We ran r²SCAN+D4, Reuss's bound, as under hydrostatic pressure on rhombohedral As and found that its bulk modulus is 22 GPa. In experiments on As (R-3m), the bulk modulus is 41.2 GPa (single crystal, single-crystal X-ray diffraction in helium at room temperature).

We ran G0W0@PBE on zero-dimensional perovskite Cs4PbBr6 [R-3c] (on the r2SCAN+rVV10 structure) and found that its calculated direct gap Eg^dir is 5.97 eV. Measurements on it find an optical gap of 3.9 eV (Pb2+ A-band transition energy).

We ran r²SCAN0 on 2H-WSe2 [P63/mmc] and found that its mean atomic volume is 21.4 A^3/atom. Experimentally, it has a volume of 20.15 Å³/atom (diffraction).

When zinc-blende CuBr is calculated with r²SCAN+D3 (remark: without LO-TO splitting), the highest Γ-point phonon frequency is 141 1/cm. When it is measured, the highest zone-centre phonon is 138 cm⁻¹ (single crystal, 80 K, Raman).

When EuTiO3 [Pm-3m] is calculated with AM05, the cell parameter a is 3.881 angstrom. In the lab, it shows a = 3.904 Å (cubic perovskite).

We ran LDA+U on rock-salt SmTe [Fm-3m] (explicit 4f valence electrons) and found that its sound velocity, longitudinal is 3.30 km/s, its shear-wave speed is 1.96 km/s and its Debye temperature is 194 K. In experiments on it, the Debye temperature is 151 K (NaCl type, 298 K, diffraction, X-ray Debye-Waller factors).

When orthorhombic LaScO3 [Pnma] is calculated with revPBE, the cell parameter a is 5.873 angstrom, the lattice parameter b is 8.203 angstrom and the length of lattice vector c is 5.728 angstrom. Experimentally, it has a = 5.791, b = 8.095, c = 5.68 Å (diffraction, on the paper's own axes).

We ran PBE0 on B1 SrSe (remark: of the electrons alone, at long wavelengths) and found that its index of refraction (n) is 2.15 and its optical birefringence is 0.000. In experiments on SrSe (Fm-3m), the refractive index is 2.22 (at 589 nm).

We ran r²SCAN+rVV10 on CaTi2O4-type MgCr2O4 and found that its isotropic shear modulus is 109 GPa, its isotropic Young's modulus is 279 GPa, its polycrystalline Poisson's ratio ν is 0.278, its C11 is 401 GPa, its C12 is 130 GPa and its C13 is 81.8 GPa.

When tetragonal CdSiP2 [I-42d] is calculated with OFR2, the cell parameter a is 5.666 angstrom and the length of lattice vector c is 10.479 angstrom. In experiments on CdSiP2 (I-42d), a = 5.68, c = 10.44 Å.

We ran BEEF-vdW on alabandite (MnS) and found that its spin moment at the Mn site is 4.23 μ_B. In experiments on MnS (Fm-3m), the ordered moment is 5 μB (α, for Mn, low temperature, neutron diffraction).

We ran HSEsol on rock-salt AgF [Fm-3m] and found that its cell parameter a is 4.897 angstrom. As measured, it has a = 4.92 Å (cF8).

When xenotime-type LuPO4 is calculated with PBE, the cell parameter a is 6.882 angstrom and the length of lattice vector c is 5.997 angstrom. Measurements on it find a = 6.798, c = 5.961 Å (zircon).

When MnGa4 [Im-3m] is calculated with rVV10, the formation enthalpy is -0.15 eV per atom.

When orthorhombic Cs2AgF4 [Cmce] is calculated with PBE+D3, the calculated E_gap is 0.53 eV. As measured, Cs2AgF4 (phase not stated) has an optical gap of 2.2 eV (optical absorption).

When ZrSeS [P3m1] is calculated with r²SCAN0, the cell parameter a is 3.741 angstrom and the length of lattice vector c is 6.301 angstrom.

When orthorhombic IrS2 [Pnma] (r2SCAN-optimized structure) is calculated with G0W0@r²SCAN, plus r²SCAN's shift by spin-orbit coupling, the calculated E_gap is 1.01 eV. In experiments on it, the optical gap is 0.9 eV (orthorhombic, polycrystal, p-type).

When NbFeSb [F-43m] is calculated with r²SCAN+D3, the formation enthalpy is -0.28 eV per atom.

When A15 Cr3Si is calculated with r²SCAN+rVV10, the spin moment at the Cr site is 0.86 μ_B.

We ran optB86b-vdW on wurtz-stannite Cu2CdSiS4 and found that its formation enthalpy is -0.55 eV per atom.

When tetragonal Cs2Hg6S7 [P42nm] is calculated with r²SCAN+D3, the formation enthalpy is -0.54 eV per atom.

We ran optB88-vdW on CsLu7Se11 [Cmce] and found that its calculated E_gap is 1.46 eV.

When chromite (FeCr2O4) is calculated with r²SCAN0, the mean atomic volume is 10.4 A^3/atom. In experiments on it, the volume is 10.50 Å³/atom (diffraction).

We ran r²SCAN0 on cubic LiI [Fm-3m] and found that its cell parameter a is 6.006 angstrom. Measurements on it find a = 6 Å (rock salt, X-ray diffraction).

We ran r²SCAN+U on layered LiCoO2 [R-3m] and found that its isotropic shear modulus is 105 GPa, its isotropic Young's modulus is 260 GPa, its polycrystalline Poisson's ratio ν is 0.236, its C11 is 406 GPa, its C12 is 105 GPa and its C13 is 65.4 GPa. Experimentally, it has a shear modulus of 80 GPa (pulse-echo ultrasound), a Young's modulus of 191 GPa (nanoindentation) and a Poisson's ratio of 0.24 (pulse-echo ultrasound).

We ran AM05 on δ-CsPbI3 [Pnma] and found that its cell parameter a is 10.794 angstrom, its lattice parameter b is 4.826 angstrom and its length of lattice vector c is 18.046 angstrom. As measured, it has a = 10.434, b = 4.79, c = 17.761 Å (293 K, diffraction, on the paper's own axes).

When tetragonal ZrAu2 [I4/mmm] is calculated with rVV10, the magnetic moment per atom is 0.06 μ_B/atom.

When fluorite-type SrCl2 is calculated with r²SCAN+D4, the formation enthalpy is -2.91 eV per atom. As measured, it has a formation enthalpy of -2.862 eV/atom (298 K).

We ran r²SCAN, harmonic on double perovskite Ba2MgWO6 (remark: without LO-TO splitting) and found that its highest Γ-point phonon frequency is 811 1/cm. When Ba2MgWO6 (Fm-3m) is measured, the highest zone-centre phonon is 812 cm⁻¹ (powder, Raman).

We ran HSE06 on cubic IrAs3 [Im-3] and found that its formation enthalpy is -0.58 eV per atom.

When orthorhombic CuSe3Br [Pmna] is calculated with optB86b-vdW, the mean atomic volume is 24.9 A^3/atom. Experimentally, it has a volume of 24.80 Å³/atom (diffraction).

We ran r²SCAN0 on orthorhombic EuMnO3 [Pnma] and found that its isotropic shear modulus is 83.7 GPa, its isotropic Young's modulus is 216 GPa, its polycrystalline Poisson's ratio ν is 0.291, its C11 is 205 GPa, its C12 is 145 GPa and its C13 is 106 GPa.